Computed values

## Ca3N2 (P-3m1), -2.4% biaxial strain in the (10-10) plane
GW (G0W0 from r2SCAN) results
computed bandgap energy: 2.7 eV
experiment: unstrained Ca3N2 (α, anti-bixbyite, Ia-3): band gap 1.55 eV

## AgCNS (#58), (001) biaxial strain, ε = -0.75%
MACE-MPA-0 (machine-learned potential) results
remark: without LO-TO splitting
top zone-centre optical mode: 2145 cm⁻¹
experiment: unstrained AgCNS (C2/c): highest zone-centre phonon 2150 cm⁻¹ (powder, Raman)

## Hg3ZnTe4 (Pm), -2.4% uniaxial strain along [100]
DFT (r2SCAN) results
ΔE vs. the undeformed cell: 3.760 meV per atom
uniaxial stress σ (positive in tension): -1.486 GPa

## BaSr2CaTe4 (Cmmm)
SevenNet-0 (machine-learned potential) results
VRH shear modulus G: 14.05 GPa
Young's modulus E in the Hill approximation: 36.16 GPa
maximum phonon frequency at Γ (simulation cell): 136.8 cm⁻¹
Ba<sub>3</sub>CaTe<sub>4</sub>–Sr<sub>3</sub>CaTe<sub>4</sub> mixing energy (Cmmm endmembers as reference): -4.181 meV per atom
ν<sub>H</sub>: 0.287
aggregate compressional wave velocity V<sub>P</sub>: 3.171 km s⁻¹

## GeNb3C3Sn (Pmm2)
rVV10 results
bulk elastic modulus: 120 GPa

## Ga<sub>2</sub>Se<sub>2</sub>Te (#109)
PET-OMAD-S (machine-learned potential) results
average volume per atom: 28 Å3/atom
experiment: volume 28.26 Å³/atom (diffraction)

## MgScCu<sub>2</sub> (#225)
hybrid DFT (HSE06) results
C<sub>44</sub>: 46.86 GPa
ν<sub>H</sub>: 0.302
aggregate compressional wave velocity V<sub>P</sub>: 5.059 km s⁻¹
transverse elastic wave velocity in the polycrystal: 2.693 km s⁻¹
θ<sub>D</sub> from the mean sound velocity: 352.1 K

## AgCd<sub>2</sub>InO<sub>4</sub> (#121), lattice parameters set to AgZn<sub>2</sub>InO<sub>4</sub> values
SevenNet-0+D3(BJ) (machine-learned potential) results
remark: without LO-TO splitting
top zone-centre optical mode: 630 cm⁻¹

## TiW<sub>2</sub>TaSi<sub>4</sub> (#25)
DFT (r2SCAN) results
lattice parameter a: 3.021 Å
b: 7.653 Å
c: 5.212 Å
mass per unit volume: 9.768 g cm⁻³
avg. NN distance r<sub>NN</sub>: 2.557 Å

## In<sub>5</sub>NP<sub>3</sub>As (#44), -1% uniaxial strain parallel to [100]
HISS+SOC results
computed minimum vertical band gap: 0.834 eV
ΔE vs. the undeformed cell: 0.799 meV per atom
uniaxial stress σ (positive in tension): -1.117 GPa

## Zn<sub>6</sub>S<sub>5</sub>Te (#8), -1% uniaxial strain parallel to [010]
DFT (r2SCAN) results
remark: without LO-TO splitting
top zone-centre optical mode: 338 cm⁻¹

## CoTe<sub>5</sub> (#10)
HISS results
remark: doubtful: it relaxed to a cell whose proportions differ from the given one's by over 8%
computed bandgap energy: 0.0 eV

## Al2MoVN4 (P3m1)
hybrid DFT (HSE06) results
average volume per atom: 9 Å3/atom

## NbCoPb (#216), lattice parameters set to NbIrPb values
DFT (LDA) results
net spin moment: 0.0 Bohr magnetons per atom

## ordered Zr<sub>0.5</sub>Ti<sub>0.5</sub>C (#164)
DFT (PBEsol) results
remark: without LO-TO splitting
top zone-centre optical mode: 683 cm⁻¹

## MgCdSnSe<sub>2</sub>S (#8)
hybrid DFT (HSE06) results
computed bandgap energy: 0.8 eV

## Cu2Zn4AlSi (P-6m2)
SevenNet-l3i5 (machine-learned potential) results
C<sub>11</sub>: 124.5 GPa
C<sub>12</sub>: 109.1 GPa
C<sub>13</sub>: 62.59 GPa
C<sub>33</sub>: 127.3 GPa
C<sub>44</sub>: -2.33 GPa

## LiScNiSi (F-43m)
TASK results
directionally averaged hole effective mass (harmonic mean): 0.380 mₑ

## KTiO<sub>3</sub> (#12), lattice parameters set to KHfO<sub>3</sub> values
hybrid DFT (HSE06) results
lowest zone-center optical phonon frequency (negative if imaginary): -155.1 cm⁻¹

## Zr2NbIr2 (Immm)
DFT (r2SCAN) results
formation enthalpy: -0.7 eV atom⁻¹

## MnCo4Al2In (Pmmm)
hybrid DFT (HSE06) results
remark: doubtful
lowest zone-center optical phonon frequency (negative if imaginary): -446.4 cm⁻¹

## CuC<sub>2</sub>NH<sub>2</sub>I (#2)
DD-RSH-CAM results
computed bandgap energy: 3.3 eV

## KNaN<sub>2</sub>Cl (#12)
PET-MAD-S 1.6 (machine-learned potential) results
bulk elastic modulus: 23 GPa

## Rb2LiTlCl6 (Fm-3m), on the lattice of Cs2LiTlCl6
HSEsol+SOC results
computed bandgap energy: 2.7 eV